Computed values

CuPt3CrS5 [P1]
functional: r2SCAN+rVV10
remark: the magnetic order is undecided
magnetic moment per atom: 0.0 μB per atom

Cr3Mn2 [I4/mmm]
functional: r2SCAN+DMFT at 600 K with a fixed double counting, paramagnetic
band gap of the paramagnetic state from DMFT: 0.0 eV
largest equal-time local moment along one axis in DMFT: 2.33 μ_B
DMFT long-time local moment along one axis in the paramagnetic state, maximum over sites: 1.13 μ_B

PdVSe$_{4}$ [P-3m1]
functional: r2SCAN meta-GGA
G-modulus: 18 GPa
modulus of elasticity: 46 GPa

NdCuO$_{3}$ [Imma]
functional: r2SCAN+U
V/N: 11 Å³/atom

Cs$_{3}$Na$_{2}$Al$_{3}$TiF$_{18}$ [Cm]
functional: r2SCAN meta-GGA
ΔE$_{f}$: -3.6 eV/atom

MnFe2B2 [Cmmm], (111) surface
functional: r2SCAN meta-GGA
work function: 4.7 eV

CaCdVO$_{3}$Te [P2$_{1}$/m]
functional: r2SCAN meta-GGA
volumetric mass density: 4.52 g/cc
energy above the convex hull of competing phases: 105 meV atom⁻¹
atomisation energy per atom: 4.88 eV/atom

vanadium pentoxide [Pnma]
functional: HSE06 hybrid DFT
calculated E$_{g}$^dir: 3.72 eV
experimental value: V2O5 (Pmmn): smallest direct gap 2.3 eV (powder, diffuse reflectance)

MAX-phase Cr$_{2}$GaN, double counting: fixed, bands: r2scan, kelvin: 600
functional: r2SCAN+DMFT at 600 K with a fixed double counting, paramagnetic
band gap of the paramagnetic state from DMFT: 0.0 eV
DMFT local moment m$_{loc}$ on long timescales: 1.83 μ_B
instantaneous local moment (DFT+DMFT): 2.6 μ_B

ZrTiCr2As2 [Pmc21], (102) surface
functional: r2SCAN meta-GGA
specific surface energy: 1.3 J m⁻²

C-type lutetium pyrosilicate
functional: DD-r2SCANH with spin-orbit coupling
calculated band-gap energy: 8.2 eV
experimental value: optical gap 7.15 eV (10 K, exciton peak in synchrotron VUV luminescence excitation)

MgGeBi$_{2}$ [P-3m1]
functional: r2SCAN+rVV10
V/N: 33 Å³/atom

HfZrO4 [Cmmm]
functional: HSE06 hybrid DFT
calculated band-gap energy: 5.4 eV

Mg$_{2}$MnVO$_{4}$ [P2/m]
functional: r2SCAN+U
spin-spiral stabilization energy relative to the most stable collinear configuration: 6.0 meV per magnetic atom
spin-spiral rotation angle per unit length: 457 ° per nm
real-space periodicity of the spiral magnetic order: 8 Å
canting angle from collinear alignment of the spin spiral's closest spins that rotate relative to each other: 69 deg

LaPd6Si3 [P21/m]
functional: r2SCAN meta-GGA
ΔE$_{f}$: -0.7 eV/atom

SrScZrN$_{3}$ [Pmmn]
functional: r2SCAN meta-GGA
volumetric mass density: 5.01 g/cc
energy above the convex hull of competing phases: 129 meV atom⁻¹
atomisation energy per atom: 5.95 eV/atom

FePd$_{2}$Cu [P4/mmm], double counting: fixed, kelvin: 600
functional: r2SCAN+DMFT at 600 K with a fixed double counting, paramagnetic
band gap of the paramagnetic state from DMFT: 0.0 eV
DMFT long-time local moment along one axis in the paramagnetic state, maximum over sites: 2.94 μ_B
largest equal-time local moment along one axis in DMFT: 3.05 μ_B

YFeSi [Pnma]
functional: r2SCAN meta-GGA
ΔE$_{f}$: -0.5 eV/atom

CsCaCl$_{3}$F$_{18}$ [P3]
functional: HSE06 hybrid DFT
calculated E$_{g}$^dir: 4.73 eV

WSi$_{3}$ [P4$_{2}$/mnm]
functional: r2SCAN meta-GGA
volumetric mass density: 6.40 g/cc
energy above the convex hull of competing phases: 464 meV atom⁻¹
atomisation energy per atom: 5.26 eV/atom
total DOS at the Fermi energy: 0.40 per eV per atom

Sc$_{3}$Fe$_{2}$Ge$_{3}$ [Cmcm]
functional: r2SCAN meta-GGA
ΔE$_{f}$: -0.6 eV/atom

CuZnV$_{2}$O$_{6}$ [P-1]
functional: r2SCAN+U
ΔE$_{f}$: -2.0 eV/atom

Ba$_{3}$V$_{2}$O$_{7}$ [P2$_{1}$/c]
functional: r2SCAN meta-GGA
G-modulus: 23 GPa
modulus of elasticity: 61 GPa

K$_{3}$TiMnFeAs$_{4}$ [Aem2]
functional: r2SCAN+rVV10
V/N: 28 Å³/atom